With BEEF-vdW, we obtain for NdAlGe (space group I41md, tetragonal) a lattice parameter a of 4.274 Å and a length of lattice vector c of 14.790 Å. In the lab, it shows a = 4.231, c = 14.636 Å (tetragonal LaPtSi type, 173 K, single crystal x-ray diffraction).
With r2SCAN+rVV10, we obtain for Fe3P (space group I-4) a lattice parameter a of 9.085 Å and a length of lattice vector c of 4.362 Å. When it is measured, a = 9.102, c = 4.459 Å (295 K, powder X-ray diffraction).
With optB88-vdW, we obtain for RbBiGeS4 (space group P21/c, monoclinic) a lattice parameter a of 6.635 Å, a unit-cell edge length b of 6.823 Å, a length of lattice vector c of 17.822 Å and a lattice angle β of 108.35 degrees.
With SCAN, we obtain for Pd3Si (space group Pnma, orthorhombic) a lattice parameter a of 5.805 Å, a unit-cell edge length b of 7.516 Å and a length of lattice vector c of 5.234 Å. Measurements on it find a = 5.735, b = 7.555, c = 5.26 Å (diffraction, on the paper's own axes).
Calculations on Na2WO4 (space group Fd-3m) with vdW-DF3-opt2 yield a lattice parameter a of 9.108 Å. In the lab, Na2WO4 (Fd-3m) shows a = 9.122 Å (cubic spinel, ceramic, 300 K, powder XRD).
With rev-vdW-DF2, we obtain for L12 ZrRh3 (space group Pm-3m, cubic) a lattice parameter a of 3.933 Å. Measurements on it find a = 3.926 Å (Cu3Au type).